RPBE run on Sr2TiSnO6 (space group I4/m), Sb substituting for Sn, 1 in 4 (remark: doubtful) finished: net spin magnetic moment per cell = 0.095 Bohr magnetons, largest on-site spin moment = 0.021 Bohr magnetons
DFT (PBE) run on C3Hf2N3Ti4 (space group C2, No. 5), sulfur substituting for nitrogen (S_N) (site 2 of 3), sublattice concentration 1/9 finished: substitution energy = 1.86 eV
DFT (PBEsol) run on TiTaNbC3 (space group P3m1), neutral N interstitial, 24-atom cell, from the pure elements finished: defect formation enthalpy ΔH_f = 3.59 eV
DFT (r2SCAN) run on CdF6Pt (space group R-3, No. 148), neutral missing cadmium atom (v_Cd), cell size N_atoms = 32 finished: net spin magnetic moment per cell = 2 Bohr magnetons, largest on-site spin moment = 0.240 Bohr magnetons
DFT (PBE) run on ordered Zr0.5Ti0.5O2 (100) (space group Pmn2_1, No. 31), d_slab = 3.9 Å finished: conduction band minimum below the vacuum level = 3.40 eV
DFT (PBE) run on Li2TaNbO6 (space group R3), neutral Li vacancy (site 1 of 2), 40-atom cell finished: net spin magnetic moment per cell = 0.999 Bohr magnetons, largest on-site spin moment = 0.072 Bohr magnetons
revPBE run on NaCl-type lanthanum monoarsenide finished: theoretical bandgap energy = 0.00 eV
TPSS run on W2Mo2Ge3Si5 (space group Amm2), Sn substituting for W (next to 3 Ge and 7 Si), 16.7% Sn finished: density of states within about 0.4 eV of the Fermi energy = 0.284 states/eV per atom
DFT (PBE) run on cadmium monosulfide (space group P6_3mc, No. 186), selenium substituting for sulfur (Se_S) (site 2 of 4), sublattice concentration 1/24 finished: lattice parameter a = 4.200 Å, c-axis length = 27.41 Å, doped-site bond distance d_avg, averaged over the 4 nearest neighbours = 2.658 Å, atomic volume change ΔΩ/Ω_0 = 0.557 %
DFT (r2SCAN) run on Ge5Sn (space group P3m1, No. 156), neutral missing tin atom (v_Sn), cell size N_atoms = 24 finished: average nearest-neighbor outward relaxation at the defect site = -0.289 Å, displacement d_max of the most displaced host atom = 0.449 Å
HSE06@PBE run on Cd2Se3Zn (100) (space group I-4m2, No. 119), d_slab = 6.4 Å finished: theoretical direct band gap = 2.291 eV [expt.: bulk Cd2Se3Zn (alloy, P63mc): band gap 1.99 eV (295 K, photoluminescence)]
HSEsol run on chalcopyrite magnesium silicon arsenide (110) (space group I-42d, No. 122), d_slab = 4.2 Å finished: VBM depth below vacuum = 5.81 eV
DFT (PBEsol) run on rock-salt yttrium(III) nitride (001), d_slab = 14.7 Å (remark: doubtful: the gap is so narrow that the bands may be crossed or inverted) finished: theoretical bandgap energy = 0.13 eV [expt.: bulk YN (Fm-3m): band gap 1.5 eV]
DFT (PBE) run on AgAl3 (001) (space group C2/m, No. 12), d_slab = 4.8 Å finished: work function φ = 4.01 eV
DFT (r2SCAN) run on HgMg6Sn (space group P4/mmm, No. 123) finished: density of states within about 0.4 eV of the Fermi energy = 0.366 states/eV per atom
HSE03 run on LiYSe2 (space group R-3m) finished: theoretical largest energy gap near the Fermi level = 2.205 eV, theoretical gap between the highest occupied and lowest unoccupied levels = 2.205 eV
DFT (PBE) run on IrO4Ti (010) (space group Cmmm, No. 65), d_slab = 6.5 Å finished: density of states within about 0.2 eV of the Fermi energy = 0.648 states/eV per atom
rev-vdW-DF2 run on NbS3TeW (space group P3m1, No. 156), neutral missing tellurium atom (v_Te), +0.8% biaxial strain in the (0001) plane of the ordered structure, 24-atom supercell, referenced to the pure elements finished: defect formation enthalpy ΔH_f = 2.09 eV
DFT (PBE) run on AlLiSi (space group P4/nmm, No. 129) finished: density of states within about 0.4 eV of the Fermi energy = 0.172 states/eV per atom
DFT (PBEsol) run on MgO (space group Fm-3m), Bi substituting for Mg, 1 in 16 finished: lattice parameter a = 4.320 Å, doped-site bond distance d_avg, averaged over the 6 nearest neighbours = 2.340 Å, atomic volume change ΔΩ/Ω_0 = 8.092 %
PET-OMat-S (machine-learned potential) run on Fe3PtPd2 (space group P4/mmm) finished: V/N = 13.9 Å³/atom
DFT (PBE) run on GeSi2C2Sn (space group I-4m2), (100) surface, 5.3 Å film finished: E_surf = 1.29 J/m²
DFT (PBE) run on L12 AlCu3, cadmium substituting for copper (Cd_Cu), sublattice concentration 1/24 finished: density of states within about 0.4 eV of the Fermi energy = 0.296 states/eV per atom
MACE-MPA-0 (machine-learned potential) run on Mg2CdZn3O6 (space group P31m) finished: heat of formation = -1.89 eV per atom